Simulation summary

AsBePPb in R3m by DFT (PBEsol) => atomic volume 21.9 Å³ per atom
CHfN$_{3}$Zr$_{3}$ in R3m, scandium dopant on a zirconium site (Sc$_{\mathrm{Zr}}$) (site 2 of 3), 1-in-12 replacement by SevenNet-l3i5 (machine-learned potential) => energy of substitution -0.13 eV
Al$_{2}$AsBi(11-20) in R3m, 8.6 Å slab by DFT (PBE) => ionization potential 4.69 eV
PdSe$_{2}$(001) in Pa-3, 9.4 Å slab by DFT (PBE) => work function φ 4.85 eV; vs experiment: PdSe2 (puckered pentagonal layered, Pbca): work function = 4.88 eV (film, 20 layers, Kelvin probe force microscopy)
B$_{2}$Ga$_{4}$PSb$_{5}$ in P1 by DFT-LDA => enthalpy of formation 0.07 eV per atom
PtNiCu2 in Pmm2, (110) surface, 4.2 Å film by DFT (PBEsol) => surface energy γ 1.86 J/m2
Al$_{2}$B$_{3}$GaN$_{6}$ in Cm, neutral boron vacancy (V$_{\mathrm{B}}$) (site 2 of 3), 36-atom cell, chemical potentials of the pure elements by DFT (PBEsol) => formation enthalpy 6.45 eV
FRb(001) in Fm-3m, 13.7 Å slab by PBE+D3(BJ) => surface energy γ 0.27 J/m2
CrO3 in Ama2 by PBE+D3(BJ) => a-axis length 5.743 angstrom, lattice constant b 8.529 angstrom, lattice constant c 4.809 angstrom; vs experiment: a = 5.743, b = 8.557, c = 4.789 Å (diffraction, on the paper's own axes)
CW in R3m by rev-vdW-DF2 => a-axis length 2.953 angstrom, lattice constant c 16.63 angstrom
Ge$_{2}$O$_{6}$Sn in C2 by PBE0@PBE => theoretical energy band gap 5.01 eV
MnFe6 in C2/m, (100) surface, 4.4 Å film by DFT (PBE) => magnetic moment per atom 2.42 Bohr magnetons per atom